ScGe2 (Cmcm), +1% biaxial strain in the (001) plane by LDA (VWN) => theoretical band gap 0.00 eV [lab value: unstrained ScGe2 (Cmcm): band gap = 0 eV (a metal, no gap)]
Sr<sub>2</sub>MgBi<sub>2</sub> (Cmc2<sub>1</sub>) by PBEsol+D3 => theoretical band gap 0.50 eV
InGaSb2 (Pmm2) by HSE12s+SOC => theoretical band gap 0.00 eV [lab value: Ga0.5In0.5Sb (alloy, F-43m): band gap = 0.43 eV]
Ba2GeSe4 (Ama2), -2.4% biaxial strain in the (001) plane by HISS => theoretical band gap 2.98 eV
InGa<sub>3</sub>P<sub>2</sub>Bi<sub>2</sub> (P-4m2) by DFT-HSE06 => theoretical band gap 0.00 eV
In<sub>2</sub>TeSe (Cm) by HISS+SOC => theoretical band gap 1.34 eV
CrNb2CN2 (Immm), +3% biaxial strain in the (010) plane by DFT-HSE06 => theoretical band gap 0.00 eV
HfPtNiZn (F-43m) by HSE12+SOC => theoretical band gap 0.00 eV
Ti<sub>2</sub>N (Pnnm), using the Hf<sub>2</sub>N cell parameters by DFT-HSE06 => theoretical band gap 0.00 eV
BaAl<sub>2</sub>S<sub>4</sub> (I422) by DD-RSH-CAM => theoretical band gap 5.68 eV [lab value: BaAl2S4 (cubic, Pa-3): band gap = 4.1 eV]
MgAuCuSn (F-43m), on the lattice of MgNiCuSn by HSE03 => theoretical band gap 0.00 eV
Mo<sub>3</sub>TiC<sub>4</sub> (Cmmm), using the Nb<sub>3</sub>TiC<sub>4</sub> cell parameters by DFT-HSE06 => theoretical band gap 0.00 eV
Pb2NiN2 (Fmmm) by PBEsol+DMFT => theoretical band gap 0.00 eV
Mg<sub>6</sub>SSe<sub>2</sub>Te<sub>3</sub> (Pm), (100)-plane biaxial strain: -2.4% by DFT-HSE06 => theoretical band gap 2.69 eV
orthorhombic ScLaN₂ (Cmmm, No. 65) by HSEsol+SOC => theoretical band gap 0.17 eV
wurtzite BeO (P63mc), +3.6% shear strain between [0001] and [1-100] by DFT-HSE06 => theoretical band gap 9.43 eV [lab value: unstrained BeO (wurtzite, P63mc): band gap = 10.6 eV]
corundum-type In<sub>2</sub>S<sub>3</sub>, +3% [0001]/[1-100] shear strain by GW (G0W0 from LDA) => theoretical band gap 1.17 eV [lab value: unstrained In2S3 (β, I41/amd): band gap = 2.0 eV (direct)]
α-PbO2-type GeO2 (Pbcn), -1.5% biaxial strain in the (001) plane by DFT-HSE06 => theoretical band gap 4.25 eV [lab value: unstrained GeO2 (rutile, P42/mnm): band gap = 4.68 eV (10 K, optical absorption)]
Ag<sub>4</sub>S<sub>3</sub>O<sub>3</sub> (P1), ε<sub>biax</sub> = +2% in the (100) plane, all other strains zero by DFT-HSE06 => theoretical band gap 0.83 eV
cubic SnTe by DFT-HSE06 => theoretical band gap 0.23 eV [lab value: band gap = 0.18 eV (NaCl type, 300 K)]
Hf3ZrSn2 (P-4m2), -0.5% biaxial strain in the (001) plane by DFT-PBEsol => theoretical band gap 0.00 eV
HfAuCuIn (F-43m) by DFT-r2SCAN => theoretical band gap 0.00 eV
Ge<sub>3</sub>Se<sub>4</sub>O<sub>2</sub> (P1) by GW (G0W0 from r²SCAN) => theoretical band gap 2.64 eV
Ca<sub>2</sub>Mg<sub>2</sub>SiGe<sub>5</sub> (Pm) by DFT-r2SCAN => theoretical band gap 0.00 eV
In<sub>2</sub>AsN (P4/mmm), at 8 gigapascals by DFT-HSE06 => theoretical band gap 0.00 eV
Mg2Ir3Zn3 (Amm2) by DFT-HSE06 => theoretical band gap 0.00 eV
Cs<sub>2</sub>KRbCa<sub>4</sub>Sb<sub>4</sub> (I4mm), -1.5% strain along [100], no Poisson relaxation by DFT-HSE06 => theoretical band gap 2.16 eV
Na<sub>2</sub>Li<sub>4</sub>AsSb (Pmm2) by DD-r²SCANH => theoretical band gap 1.39 eV
Bi<sub>2</sub>O<sub>2</sub>Se (I4/mmm), (100)-plane biaxial strain: +2% by DFT-PBEsol => theoretical band gap 0.26 eV
YAgOSe (R-3m) by GW (G0W0 from HSE06) => theoretical band gap 1.90 eV
Ba<sub>2</sub>SrCaTe<sub>4</sub> (P2/m) by DD-r²SCANH => theoretical band gap 2.82 eV
antiperovskite Ca<sub>3</sub>SnO, -1.5% [111] uniaxial strain by r²SCAN+SOC => theoretical band gap 0.00 eV